DFT results

Compound, Space group, System, Method, Result, experiment
Mn2Ga5, P4/mbm, at 12 GPa, DFT-LDA, density of states within about 0.4 eV of the Fermi energy 0.531 states/eV per atom; spin polarisation of the electronic states near the Fermi level -14.75 %; maximum local spin moment 1.693 Bohr magnetons, "Mn2Ga5 (P4/mbm) at ambient pressure: ordered moment 1.777 μB (for Mn, neutron diffraction)"
Pd7PbP2, I4/mmm, "+2.4% biaxial strain in the (001) plane, other dimensions held", PET-OMat-S (machine-learned potential), ΔE vs. the undeformed cell 17.34 meV atom⁻¹; mean biaxial stress (tension positive) 6.696 GPa, -